At the DFT (r2SCAN) level, W5Mo6Cr in Immm shows a nearest neighbours (W–Mo) of 2.69 Å and a nearest neighbours (Mo–Cr) of 2.70 Å.
At the DFT (r2SCAN) level, NiAu8Zn2 in C2/m shows a resistivity times mean free path along worst axis of 15.1 ×10⁻¹⁶ Ω m².
At the DFT (r2SCAN) level, Gd3ONSe2 in C2/m shows a bulk over shear modulus of 1.76, a longitudinal sound speed of 4.24 km/s, a transverse sound speed of 2.41 km/s, a mean sound speed of 2.68 km/s, a Debye temperature of 287 K and a minimum lattice thermal conductivity of 0.65 W/(m K).
At the hybrid DFT (HSE06) level, lanthanum nickel manganite (La2NiMnO6) in Fm-3m shows a calculated band gap of 2.46 eV. In the lab, La2NiMnO6 (P21/c) shows a band gap of 1.4 eV.
At the DFT (r2SCAN) level, ScTiPt2Cu2Al2 in P-4m2 shows an electrons per atom (filled shells, Cu 3d) of 9.7, a band centre from the Fermi level (filled shells, Cu 3d) of -3.36 eV, an electrons per atom (filled shells, Al 3p) of 2.7 and a band centre from the Fermi level (filled shells, Al 3p) of -3.57 eV.
At the r2SCAN+rVV10 level, Rb3Ca2PbBr9 in P-3m1 shows a calculated least direct gap of 4.53 eV and a calculated band gap with spin-orbit coupling of 3.63 eV.
At the DFT (r2SCAN) level, Ce3WN6 in Cmc2_1 shows an electron density of states mass of 25 m_e, an effective density of conduction states at 300 K of 3.1e+21 per cm³, a distance to the next conduction band of 0.00 eV, a hole mass of 2.9 m_e, a hole density of states mass of 4.7 m_e and an effective density of valence states at 300 K of 2.6e+20 per cm³.
According to r2SCAN+U shifted to the HSE06 gap, CaAgCrCl6 in P-31c has a refractive index at 589 nm (across c) of 1.97 and a refractive index at 589 nm (along c) of 1.96.